Computed values

PET-OMAD-S (machine-learned potential) run on zinc-blende gallium(III) antimonide (space group F-43m) (remark: without LO-TO splitting) finished: highest Γ-point phonon frequency = 214 cm⁻¹; vs experiment: highest zone-centre phonon 226 cm⁻¹ (by Raman scattering, on a bulk sample)
DFT-r2SCAN run on cubic HfAuCu4 (space group F-43m) finished: DOS within ~0.2 eV of E_F = 0.484 states/eV per atom
DFT-r2SCAN run on VP2O6F2 (space group P-3) finished: magnetic moment = 0.09 μB/atom
DFT-r2SCAN run on kyanite (Al2SiO5) (space group P-1), -2.4% biaxial strain in the (100) plane finished: direction-averaged hole mass m_h (harmonic mean) = 2.143 mₑ, strain energy per atom = 15.78 meV/atom, avg. in-plane stress (+ = tension) = -11.40 GPa
DFT-HSE06 run on trigonal ordered In0.5Ga0.5P (space group P3m1) finished: a-axis lattice constant = 3.998 Å, lattice parameter c = 19.83 Å, density ρ = 4.473 g/cm^3, average nearest-neighbor distance = 2.430 Å, shortest Ga nearest-neighbour distance = 2.367 Å, longest Ga–X distance (X = first-shell neighbor) = 2.426 Å
DFT-r2SCAN run on orthorhombic ZrTa2NiSi4 (space group Pmm2), 3 GPa (remark: doubtful) finished: DOS within ~0.2 eV of E_F = 0.343 states/eV per atom
PBE0 run on tetragonal AgReO4 (silver(I) perrhenate) (space group I4_1cd) (remark: doubtful: the cell isn't fully relaxed; without LO-TO splitting) finished: highest Γ-point phonon frequency = 1030 cm⁻¹; vs experiment: AgReO4 (I41/a): highest zone-centre phonon 943 cm⁻¹ (powder, Raman)
PET-OMat-S (machine-learned potential) run on Hg2Zn2SeTe3 (space group P3m1) (remark: without LO-TO splitting) finished: highest Γ-point phonon frequency = 176 cm⁻¹
MVS run on cubic TaRh3B (space group Pm-3m), same cell size and shape as HfRh3B finished: calculated bandgap energy = 0.00 eV
PET-MAD-S 1.6 (machine-learned potential) run on trigonal Ga2Sb4N3P3 (space group P3m1) finished: volume = 20.6 A^3/atom
rVV10 run on γ-tellurium(IV) oxide, ε = +2% along [001], all other strain components zero (remark: doubtful: it relaxed to a cell whose proportions differ from the given one's by over 8%) finished: direction-averaged hole mass m_h (harmonic mean) = 3.038 mₑ, strain energy per atom = 1.256 meV/atom, uniaxial normal stress (compression negative) = 1.216 GPa
r2SCAN+D3(BJ) run on monoclinic C28H22O2S4 (space group P2_1/c), 1.5 GPa finished: lowest ω_opt(Γ) (< 0 if imaginary) = 18.57 cm⁻¹
evGW@r2SCAN run on orthorhombic barium silicide (space group Pnma), +2.4% (100) biaxial strain finished: calculated bandgap energy = 1.54 eV; vs experiment: unstrained BaSi2 (orthorhombic BaSi2 type, Pnma): band gap 1.3 eV (300 K, indirect)
GFN1-xTB (tight binding) run on trigonal Pt3ZrTeSe7 (space group P3m1), -3% uniaxial strain parallel to [11-20] finished: DOS within ~0.4 eV of E_F = 0.484 states/eV per atom
HSE06+D3(BJ) run on monoclinic C18H8N4O2 (space group C2/m), 1 GPa finished: volume = 9.2 A^3/atom; vs experiment: C18H8N4O2 (C2/m) at ambient pressure: volume 10.04 Å³/atom (296 K, diffraction)
DFT-PBEsol run on monoclinic Cd2HgS2Te (space group Cm) finished: volume = 27.7 A^3/atom